Simulation summary

LDA predicts that NaIn2I3 in No. 71 ((010) in-plane biaxial strain of -4.5%) (remark: without LO-TO splitting) has a maximum zone-center phonon frequency (no LO-TO splitting) of 191 cm⁻¹.

r²SCAN gives BSi2P in No. 122 (at 12 gigapascals) (remark: without LO-TO splitting) a maximum zone-center phonon frequency (no LO-TO splitting) of 846 cm⁻¹.

PET-OMat-S+D3(BJ) (machine-learned potential) predicts that Sn2PtS4Se2 in No. 12 ((100) in-plane biaxial strain of -0.5%) (remark: without LO-TO splitting) has a maximum zone-center phonon frequency (no LO-TO splitting) of 328 cm⁻¹.

PBEsol gives CsInTe2 in No. 5 (remark: without LO-TO splitting) a maximum zone-center phonon frequency (no LO-TO splitting) of 195 cm⁻¹.

SOGGA predicts that Sn4SiGe3 in Cm (+1% uniaxial strain along [001]) (remark: without LO-TO splitting) has a maximum zone-center phonon frequency (no LO-TO splitting) of 355 cm⁻¹.

r²SCAN predicts that GaAl2PAs2 in P3m1 (remark: without LO-TO splitting) has a maximum zone-center phonon frequency (no LO-TO splitting) of 428 cm⁻¹.

PBEsol gives MgV2O6 in No. 12 ((001) biaxial strain, ε∥ = +1.6%, ε⊥ = 0) (remark: doubtful: this method may have relaxed the cell to another structure than the given one; without LO-TO splitting) a maximum zone-center phonon frequency (no LO-TO splitting) of 998 cm⁻¹. Experiment gives unstrained MgV2O6 (C2/m) a highest zone-centre phonon of 925 cm⁻¹ (powder, Raman).

r²SCAN gives RhIn2 in No. 36 (uniaxially strained by -1.5% along [001]) (remark: without LO-TO splitting) a maximum zone-center phonon frequency (no LO-TO splitting) of 225 cm⁻¹.

PBEsol predicts that Zn3Hg3Se5Te in P3m1 (remark: without LO-TO splitting) has a maximum zone-center phonon frequency (no LO-TO splitting) of 223 cm⁻¹.

PBEsol predicts that Zr4NiCu3 in No. 123 (remark: without LO-TO splitting) has a maximum zone-center phonon frequency (no LO-TO splitting) of 209 cm⁻¹.

PBEsol gives Sn5SSe3Te in No. 107 (remark: without LO-TO splitting) a maximum zone-center phonon frequency (no LO-TO splitting) of 190 cm⁻¹.

r²SCAN predicts that Fe3GaAl2 in No. 123 ((001) in-plane biaxial strain of -1.2%) (remark: doubtful: it relaxed to a cell whose proportions differ from the given one's by over 8%; without LO-TO splitting) has a maximum zone-center phonon frequency (no LO-TO splitting) of 340 cm⁻¹.